Calculated properties

Task: estimate the SevenNet-l3i5 (machine-learned potential) result for Ni4Ge3Si3 (P-6m2).
Answer: G_VRH 23.03 GPa, Hill Young's modulus E_H 65.67 GPa, elastic tensor component C11 157.9 GPa, elastic tensor component C12 142.6 GPa, elastic tensor component C13 126.0 GPa and elastic tensor component C33 243.3 GPa

Q: What does GGA-PBE give for TaGe (No. 194)?
A: The average volume per atom is 22.2 A^3/atom.

Q: What does r²SCAN give for K6Si2O7 (No. 14)?
A: The shortest center-to-vertex distance in the O coordination polyhedron is 1.627 Å and the longest O–neighbour distance in the first coordination sphere is 1.683 Å.

Task: estimate the PBE+D4 result for Ca2Cl3Br (No. 156).
Answer: orientationally averaged effective hole mass (harmonic average) 1.633 m_0

Task: estimate the PBE+D3 result for Ga3AlAs3Sb (P3m1) (remark: doubtful: it includes the strain energy of another functional's geometry).
Answer: ΔH_f -0.29 eV/atom

Task: estimate the GGA-PBEsol result for NaLiMg2F6 (No. 38) (P = 10 GPa).
Answer: orientationally averaged effective hole mass (harmonic average) 2.210 m_0

Task: estimate the SevenNet-0 (machine-learned potential) result for B1 niobium monocarbide (ε_biax = +1.6% in the (001) plane).
Answer: strain energy 11.15 meV atom⁻¹ and avg. in-plane stress (+ = tension) 9.545 GPa

Task: estimate the GGA-PBEsol result for Ni2Cu2N (No. 123) (uniaxial strain ε = +0.8% along [110]) (remark: doubtful).
Answer: density of electronic states g(E) within roughly 0.2 eV on either side of the Fermi level 0.664 states/eV per atom and near-E_F spin polarization -33.23 %

Q: What does rev-vdW-DF2 give for CaHfAs2 (No. 166) (ε_biax = +0.5% in the (0001) plane)?
A: The density of electronic states g(E) within roughly 0.2 eV on either side of the Fermi level is 0.139 states/eV per atom, the strain energy is 0.503 meV atom⁻¹ and the avg. in-plane stress (+ = tension) is 0.693 GPa.

Q: What does GGA-PBE give for InAl2N3 (Cm) (+1.6% biaxial strain in the (100) plane, other dimensions held) (remark: doubtful)?
A: The orientationally averaged effective hole mass (harmonic average) is 1.152 m_0.

Q: What does GGA-PBE give for ZnSiBi2 (No. 156)?
A: The density ρ is 6.639 g cm⁻³, the average distance from each atom to its closest neighbor is 2.714 Å, the cell length a is 4.497 Å, the c is 7.305 Å and the Bi-site bond length averaged over the 4 nearest neighbours is 2.757 Å.

Q: What does GGA-PBEsol give for CsKAgBiBr6 (No. 216) (ε_biax = +0.75% in the (110) plane)?
A: The density ρ is 4.603 g cm⁻³, the average distance from each atom to its closest neighbor is 2.990 Å, the shortest center-to-vertex distance in the K coordination polyhedron is 3.912 Å, the longest K–neighbour distance in the first coordination sphere is 3.973 Å and the ε_⊥ (normal to the (110) plane) is -0.806 %.

Task: estimate the GGA-PBE result for In3Al2NSb4 (No. 160).
Answer: average volume per atom 30.2 A^3/atom

Q: What does LDA give for PtNiCu3 (No. 156) (remark: doubtful)?
A: The density of electronic states g(E) within roughly 0.2 eV on either side of the Fermi level is 0.770 states/eV per atom.

Q: What does SevenNet-l3i5 (machine-learned potential) give for SnZrO3 (No. 99)?
A: The ΔH_f is -2.36 eV/atom.

Q: What does HSE06@PBE give for Li2AsPS6 (No. 8) (ε_biax = +1% in the (100) plane)?
A: The calculated band gap is 2.54 eV.

Q: What does PET-OMat-S (machine-learned potential) give for Pd2Si (P-62m) (remark: without LO-TO splitting)?
A: The highest-frequency Γ mode without LO–TO splitting is 341 cm-1.

Q: What does LDA give for SbAlN2 (No. 8) (remark: doubtful: it includes the strain energy of another functional's geometry)?
A: The ΔH_f is -0.63 eV/atom.

Q: What does PET-OMat-S (machine-learned potential) give for MnFe2 (C2/m)?
A: The B_0 is 144 GPa.

Q: What does GGA-PBE give for face-centered cubic copper?
A: The elastic tensor component C44 is 78.53 GPa, the Voigt-Reuss-Hill Poisson ratio ν_VRH is 0.340, the longitudinal wave velocity of the polycrystalline aggregate is 4.874 km s⁻¹, the polycrystalline shear wave velocity is 2.397 km s⁻¹ and the Debye temperature derived from elastic moduli is 349.9 K.
In the lab, Cu (Fm-3m) shows a C44 of 75.7 GPa (fcc), a Poisson's ratio of 0.35 (298 K), a longitudinal speed of sound of 4.56 km/s, a transverse speed of sound of 2325 m/s (298 K, annealed) and a Debye temperature of 343 K (calorimetric, low temperature).

Q: What does GGA-PBE give for Pt6PbSb (P4/mmm) (-1.5% uniaxial strain along [110])?
A: The average volume per atom is 17.3 A^3/atom.

Q: What does PET-OMAD-S (machine-learned potential) give for NbSi (Cmmm)?
A: The G_VRH is 66.48 GPa, the Hill Young's modulus E_H is 176.5 GPa, the Voigt-Reuss-Hill Poisson ratio ν_VRH is 0.328, the longitudinal wave velocity of the polycrystalline aggregate is 6.315 km s⁻¹, the polycrystalline shear wave velocity is 3.198 km s⁻¹ and the Debye temperature derived from elastic moduli is 428.5 K.

Task: estimate the GGA-PBE result for TbNiGa4 (Cmcm).
Answer: cell length a 4.116 Å, unit-cell edge length b 15.35 Å and c 6.585 Å

Q: What does GGA-PBE give for AuAgPb6 (No. 166)?
A: The calculated band gap is 0.00 eV.